Calculated properties

Compound, Symmetry, System, Functional, Remark, Volume [Å³/atom], experimental value
wurtzite MgTe, P63mc, -, DFT (PBE), -, 34.5, volume 33.00 Å³/atom (diffraction)
In3GaP2As2, Amm2, at 0.5 GPa, DFT (PBEsol), -, 25.2, -
trigonal Cd5HgS2Se4, P3m1, -, DFT-LDA, -, 26.4, -
HfTiSi4, Amm2, -, DFT (PBEsol), -, 14.9, -
rhombohedral ZrTiN2, R-3m, under biaxial strain of +1.6% in the (0001) plane, LAK, -, 11.3, -
SiGe, Imm2, -, r2SCAN meta-GGA, -, 21.4, -
hexagonal TiMoSe4, P-6m2, "ε_[0001] = +1%, uniaxial", PBE+D3(BJ), -, 20.4, -
orthorhombic Hf2TiMoSi4, Pmmm, -, DFT (PBE), -, 16.0, -
orthorhombic CsGaOSe, Pmm2, -, DFT (PBEsol), -, 25.0, -
Cr2MnP3, Pm, -, DFT (PBE), -, 12.2, -
monoclinic HfZrNb2O8, Pm, "ε_[001] = +0.75%, uniaxial", DFT (PBEsol), -, 10.9, -
rhombohedral Nb5Al2C3, R-3m, under biaxial strain of +1.5% in the (0001) plane, PET-OMAD-S (machine-learned potential), -, 13.9, -
orthorhombic NaAgS, Pnma, external pressure of 2 GPa, SevenNet-0 (machine-learned potential), -, 18.8, -
trigonal Ag14Co2O9, P-3, -, PBE+U, -, 15.3, -
Hg6Si2O7, C2/m, -, DFT (PBEsol), -, 16.8, volume 16.74 Å³/atom (diffraction)
Ta2Al3C4, P63/mmc, at 5 GPa, DFT (PBEsol), -, 10.8, -
VMo3C2, Pc, +2% biaxial strain in the (001) plane, PET-OMAD-S (machine-learned potential), -, 12.1, -
orthorhombic LaTaO4, Cmc21, under biaxial strain of -2.4% in the (001) plane, DFT (PBE), -, 13.7, unstrained LaTaO4 (Cmc21): volume 13.61 Å³/atom (diffraction)
Ge3Bi2Se3Te3, C2/m, -, optB88-vdW, -, 30.0, -
monoclinic Ge3Si3N8, C2, -, DFT (PBE), -, 10.6, -
Tl2TeCl6, Fm-3m, +1.5% biaxial strain in the (001) plane, SevenNet-0 (machine-learned potential), -, 31.5, unstrained Tl2TeCl6 (Fm-3m): volume 28.68 Å³/atom (diffraction)
CdZnS2, P3m1, -, DFT-LDA, -, 21.3, -
rhombohedral In3Ga2P2As3, R3m, external pressure of 2 GPa, GFN1-xTB (tight binding), -, 24.5, -
tetragonal InCuO, P4222, -, DFT (PBE), -, 18.6, -
cubic BaFeO3, Pm-3m, -, DFT-LDA, -, 11.5, "BaFeO3 (R3m): volume 13.08 Å³/atom (293 K, diffraction)"
Ta5Al2C3, R-3m, at 4 GPa, DFT (PBE), -, 13.6, -
monoclinic Zr2WHfSi4, Pm, -, r2SCAN meta-GGA, -, 16.4, -
tetragonal Zn3PbSn2P6, P-4m2, under biaxial strain of -2.4% in the (100) plane, DFT (PBE), -, 22.9, -
orthorhombic Fe2CoNi, Pmma, under biaxial strain of +2% in the (010) plane, MEAM (force field), doubtful: it relaxed to a cell whose proportions differ from the given one's by over 8%, 11.7, -
4H-SiC, P63mc, initialized in the P63mc phase, EDIP (force field), -, 10.4, "SiC (51-layer polytype, R3m): volume 10.34 Å³/atom (diffraction)"
rhombohedral Sb, -, "ε_[1-100] = -2.25%, uniaxial", WC, -, 30.4, unstrained Sb (R-3m): volume 30.14 Å³/atom (diffraction)
monoclinic Mg2CdZnO4, Pm, under biaxial strain of -1.6% in the (001) plane, AM05, -, 12.8, -